First-principles data

| compound | space group | case | method | remark | result | observed |
|---|---|---|---|---|---|---|
| cubic Cu1 Ni4 Zr1 | F-43m | - | MACE-MPA-0 (machine-learned potential) | - | vL (polycrystal) 5.893 km/s; vt (polycrystal) 3.127 km/s; Debye characteristic temperature from elastic data 444.0 K | - |
| orthorhombic Co1 Mn1 Ni1 Pt1 | Pmmm | biaxially strained by -0.75% in the (001) plane | MVS | - | magnetic moment 1.70 μ_B/atom | - |
| orthorhombic PbWO4 (lead tungstate) | Cmcm | - | DSH | - | calculated Eg 2.60 eV | PbWO4 (I41/a): optical gap = 4.3 eV (exciton peak from polarized reflectivity) |
| monoclinic Br4 Cs1 Hf1 I2 Rb1 | Cm | - | HSE06 | - | calculated Eg 3.71 eV | - |
| HfTaNb | I4mm | - | PET-OMat-S (machine-learned potential) | - | minimum optical phonon frequency ω_min at the Γ point (imaginary modes negative) 105.6 1/cm | - |
| MgCd2Zn4O7 | Cm | +0.5% biaxial strain in the (001) plane | r²SCAN | - | cell volume per atom 10.7 Å3/atom | - |
| monoclinic KNO2 (potassium nitrite) | C2 | - | DD-r2SCANH | - | calculated Eg 7.71 eV | - |
| rhombohedral Au1 Se2 Y1 | R-3m | - | EV93 | - | orientationally averaged electronic relative permittivity εr,∞ 6.133; long-wavelength index of refraction (isotropic average) 2.477; optical birefringence (extraordinary minus ordinary) 0.478 | - |
| rhombohedral In1 O2 Rb1 | R-3m | in the KInO2 lattice | r²SCAN | - | mean nearest-neighbour distance 2.336 Å; mean distance d_avg of the 6 nearest atoms from the Rb site 2.736 Å | - |
| rhombohedral Ti2S3 (titanium(III) sulfide) | R-3m | - | SCAN | doubtful: it includes the strain energy of another functional's geometry | formation energy -1.51 eV/atom | - |
| orthorhombic Au3 S2 Te2 V1 | Cmm2 | - | r²SCAN | - | formation energy -0.28 eV/atom | - |
| tetragonal Ba1 Ca3 Te4 | P4/mmm | - | r²SCAN | - | minimum optical phonon frequency ω_min at the Γ point (imaginary modes negative) 36.02 1/cm | - |
| monoclinic As1 Au2 Ba1 Ca1 P1 | C2/m | - | HSE06 | - | calculated Eg 0.00 eV | - |
| B3 beryllium telluride | - | - | GLLB-SC | - | calculated Eg 3.18 eV | band gap = 2.8 eV (zinc blende, 300 K, indirect, optical reflection) |
| monoclinic Ge3 Pb2 | C2/m | - | PET-OMAD-S (machine-learned potential) | metallic, and in good metals electrons carry most of the heat; the lattice part leaves out scattering by electrons, so may be too high | minimum optical phonon frequency ω_min at the Γ point (imaginary modes negative) 29.61 1/cm; average lattice thermal conductivity at 300 K 2.482 W/(m K); average κL at 300 K (isotopically pure) 2.504 W/(m K) | - |
| orthorhombic Ca3 S2 Sr1 Te2 | Cmmm | biaxially strained by +0.75% in the (001) plane | r²SCAN | - | minimum optical phonon frequency ω_min at the Γ point (imaginary modes negative) -45.60 1/cm; orientationally averaged electronic relative permittivity εr,∞ 5.143; long-wavelength index of refraction (isotropic average) 2.268 | - |
| orthorhombic Al1 La1 Pd1 Zn2 | Imm2 | - | HSEsol | - | cell volume per atom 19.5 Å3/atom | - |
| orthorhombic C1 N1 | Pnnm | -1% uniaxial strain parallel to [010] | optB88-vdW | - | minimum optical phonon frequency ω_min at the Γ point (imaginary modes negative) 287.1 1/cm | - |
| ZnB2SiO6 | R-3 | - | vdW-DF2 | - | calculated minimum direct energy gap 5.457 eV | - |
| Li3Cl2At | Imm2 | -1.2% biaxial strain in the (001) plane | HISS | - | cell volume per atom 24.6 Å3/atom | - |
| Hf2GaC | P63/mmc | - | LDA | - | DOS within ~0.2 eV of EF 0.290 states/eV per atom | - |
| tetragonal As2 Mg1 | I4122 | - | PBEsol+D3 | - | hole effective mass mh* harmonically averaged over directions 0.241 mₑ; G_Hill 15.24 GPa; isotropic Young's modulus in the Voigt–Reuss–Hill (VRH) scheme 40.95 GPa; elastic stiffness constant C11 46.39 GPa; elastic stiffness constant C12 41.03 GPa | - |
| MgZn4 | I4/m | - | PBEsol | - | minimum optical phonon frequency ω_min at the Γ point (imaginary modes negative) 84.24 1/cm; phonon-limited basal-plane resistivity at 300 K 8.845 μΩ·cm; e-ph resistivity at 300 K (I ∥ c) 9.374 μΩ·cm; electron-phonon mass enhancement parameter λ 0.722; conduction-electron mean free path at 300 K 8.510 nm | - |
| BaAu2Ga2 | I4/mmm | +1.5% uniaxial strain along [001] | mBEEF | - | DOS within ~0.2 eV of EF 0.519 states/eV per atom; ΔE vs. the undeformed cell 1.217 meV/atom; uniaxial normal stress (compression negative) 1.024 GPa | - |
| monoclinic Bi4 Ca1 O8 Sr1 | Cm | biaxially strained by +2.4% in the (100) plane, cell otherwise fixed | rVV10 | without LO-TO splitting | maximum zone-center phonon frequency (no LO-TO splitting) 630 1/cm | - |
| cubic In1 Pt2 Y1 | Fm-3m | - | HSE06 | - | DOS within ~0.2 eV of EF 0.360 states/eV per atom; average Fermi velocity 9.911 10⁵ m/s | - |
| Bi4O4TeS | Cmmm | - | MACE-MPA-0 (machine-learned potential) | - | bulk elastic modulus 88 GPa | - |
| rhombohedral Hg1 Se1 Te4 Zn4 | R3m | - | Stillinger-Weber (force field) | without LO-TO splitting | maximum zone-center phonon frequency (no LO-TO splitting) 301 1/cm | - |
| Hg4S3Te | P-4m2 | - | PET-OMat-S (machine-learned potential) | - | formation energy -0.12 eV/atom | - |
| Ge2NiH6 | P-3m1 | - | HSE06 | - | calculated Eg 0.00 eV | - |
| trigonal Si1 Sn1 | P3m1 | biaxially strained by +2.4% in the (10-10) plane | vdW-DF-cx | - | DOS within ~0.2 eV of EF 0.189 states/eV per atom | - |
| orthorhombic Cd1 Ga3 Mg2 Sc6 | Cmmm | - | PET-OMat-S (machine-learned potential) | - | formation energy -0.38 eV/atom | - |